DFT results

| crystal | symmetry | system | measured | theory | remark | result |
|---|---|---|---|---|---|---|
| ZnCdO2 | P-4m2, No. 115 | - | - | GGA-PBEsol | - | elastic constant C44 35.87 GPa; isotropic Poisson ratio (VRH) 0.406; aggregate compressional wave velocity VP 4.992 km s⁻¹; transverse acoustic velocity vT in polycrystalline form 1.986 km s⁻¹; ΘD (elastic) 278.7 K |
| AlNiCuTa | P4mm, No. 99 | - | - | SevenNet-0 (machine-learned potential) | doubtful: it relaxed to a cell whose proportions differ from the given one's by over 8% | elastic constant C44 75.94 GPa; isotropic Poisson ratio (VRH) 0.363 |
| TaTiC2 | P4/mmm, No. 123 | - | - | PET-OMAD-S (machine-learned potential) | - | elastic constant C44 130.6 GPa; isotropic Poisson ratio (VRH) 0.239; aggregate compressional wave velocity VP 7.043 km s⁻¹; transverse acoustic velocity vT in polycrystalline form 4.125 km s⁻¹; ΘD (elastic) 623.0 K |
| rock-salt caesium fluoride | Fm-3m, No. 225 | at 2 gigapascals | CsF (Fm-3m) at ambient pressure: Poisson's ratio 0.318 (Voigt-Reuss-Hill average of Haussühl's measured elastic constants), Debye temperature 245 K; CsF (NaCl structure, Fm-3m) at ambient pressure: C44 7.03 GPa (single crystal, 298 K, adiabatic, ultrasonic) | GGA-PBEsol | - | elastic constant C44 6.51 GPa; isotropic Poisson ratio (VRH) 0.350; aggregate compressional wave velocity VP 3.204 km s⁻¹; transverse acoustic velocity vT in polycrystalline form 1.540 km s⁻¹; ΘD (elastic) 176.8 K |
| NbTiCAs | P4/mmm, No. 123 | - | - | MACE-MPA-0 (machine-learned potential) | - | elastic constant C44 64.54 GPa; isotropic Poisson ratio (VRH) 0.294; aggregate compressional wave velocity VP 6.905 km s⁻¹; transverse acoustic velocity vT in polycrystalline form 3.727 km s⁻¹; ΘD (elastic) 512.9 K |
| AlCuRh | F-43m, No. 216 | - | - | r²SCAN | - | elastic constant C44 4.05 GPa; polarization-averaged intraband plasma energy 5.510 eV; ρ0λ averaged over transport directions 10.98 10⁻¹⁶ Ω m²; isotropic Poisson ratio (VRH) 0.483; aggregate compressional wave velocity VP 4.678 km s⁻¹; transverse acoustic velocity vT in polycrystalline form 0.856 km s⁻¹ |
| B2 GaCo | Pm-3m, No. 221 | - | - | GGA-PBE | - | elastic constant C44 106.8 GPa; isotropic Poisson ratio (VRH) 0.334; aggregate compressional wave velocity VP 5.457 km s⁻¹; transverse acoustic velocity vT in polycrystalline form 2.724 km s⁻¹; ΘD (elastic) 397.7 K |
| Heusler InPd2Lu | - | - | - | GGA-PBEsol | - | elastic constant C44 59.05 GPa; isotropic Poisson ratio (VRH) 0.357; aggregate compressional wave velocity VP 3.967 km s⁻¹; transverse acoustic velocity vT in polycrystalline form 1.870 km s⁻¹; ΘD (elastic) 238.6 K |